First-principles data

monoclinic MgPb3Sn2Se6 [C2/m], under 4 GPa pressure by DFT-HSE06 → computed minimum direct band gap 0.287 eV
beta-Ge3N4 [P6_3/m] by GW (G₀W₀@r2SCAN) → computed minimum direct band gap 4.109 eV
tetragonal K2GeCl6 [I4/m], shear strain of +4.5% between the [100] and [001] directions by DFT-PBEsol → computed minimum direct band gap 2.016 eV
tetragonal BaSe3 [P-42_1m], under 0.5 GPa pressure by ωB97X → computed minimum direct band gap 6.729 eV [expt.: BaSe3 (P-421m) at ambient pressure: smallest direct gap 1.7 eV (powder, optical absorption edge)]
orthorhombic BaTeI [Immm] by evGW0@PBEsol → computed minimum direct band gap 2.787 eV
BaCaSe2 [P63/mmc], on the lattice of BaCaS2 by DFT-HSE06 → computed minimum direct band gap 3.246 eV
tetragonal AgHg2GaSe4 [I-42m] by PBE0 → computed minimum direct band gap 1.170 eV
tetragonal Rb2GaH5 [I4mm], same cell size and shape as Rb2AuH5 by DFT-HSE06 → computed minimum direct band gap 2.150 eV
zinc-blende BeTe, -0.5% [001] uniaxial strain by SCAN → computed minimum direct band gap 3.962 eV [expt.: unstrained BeTe (zinc blende, F-43m): smallest direct gap 4.1 eV (300 K, optical reflection)]
tetragonal RbKLi2Se2 [P4mm] by GAM → computed minimum direct band gap 2.164 eV
rhombohedral LiInO2 [R3m] by mBJ → computed minimum direct band gap 4.173 eV
rhombohedral Ge2Sb2S2Te3 [R3m] by DFT-HSE06 → computed minimum direct band gap 0.765 eV
PbS2 [Pnnm] by r2SCAN50 → computed minimum direct band gap 3.845 eV
monoclinic RbTlI2O6 [Pm] by r2SCAN+rVV10 → computed minimum direct band gap 2.816 eV
monoclinic Sc5YN6 [P2/m] by r2SCAN0 → computed minimum direct band gap 1.893 eV
hexagonal Ge2Bi2Te5 [P-3m1] by evGW0@PBEsol → computed minimum direct band gap 0.943 eV
tetragonal ordered Cd0.5Zn0.5O [I-42d] by DFT-HSE06 → computed minimum direct band gap 1.476 eV
BaMgS2O8 [R-3] by SCAN+rVV10 → computed minimum direct band gap 7.128 eV
rhombohedral MgAl4As4Se [R3m] by evGW0@r2SCAN → computed minimum direct band gap 2.894 eV
LaYMo2N6 [Pm], -1.2% uniaxial strain along [001] by DFT-HSE06 → computed minimum direct band gap 2.296 eV
CdZnIn4O8 [R3m], +1.6% biaxial strain in the (0001) plane, other dimensions held by r2SCAN-L → computed minimum direct band gap 0.613 eV
MoBr6 [P-31m], at 3 GPa by TASK → computed minimum direct band gap 0.321 eV
rhombohedral KInO2 [R3m] by DFT-r2SCAN → computed minimum direct band gap 2.898 eV
rhombohedral InGa3AlN5 [R3m], under biaxial strain of -0.8% in the (0001) plane by r2SCAN+D4+SOC → computed minimum direct band gap 1.171 eV
rhombohedral Ga4SiGe3O14 [R-3m] by DD-r2SCANH+SOC → computed minimum direct band gap 3.799 eV
trigonal RbK2I3 [P-3m1] by DFT-HSE06 → computed minimum direct band gap 4.885 eV
rhombohedral CdSiBr6 [R-3] by GW (G₀W₀@r2SCAN) → computed minimum direct band gap 2.880 eV
rhombohedral InGa4PAs4 [R3m], under 3 GPa pressure by DFT-HSE06 → computed minimum direct band gap 1.139 eV
Rb2Ag2ThS4 [C2/m] by DFT-HSE06 → computed minimum direct band gap 2.408 eV
MgLiVO4 [Cmcm], at 10 GPa by DFT-HSE06 → computed minimum direct band gap 5.327 eV [expt.: MgLiVO4 (Cmcm) at ambient pressure: band gap 3.43 eV (powder, UV-Vis diffuse reflectance)]
rhombohedral ordered In0.625Al0.375As [R3m] by AM05 → computed minimum direct band gap 0.151 eV
SiGe [P3m1] by DFT-HSE06 → computed minimum direct band gap 1.334 eV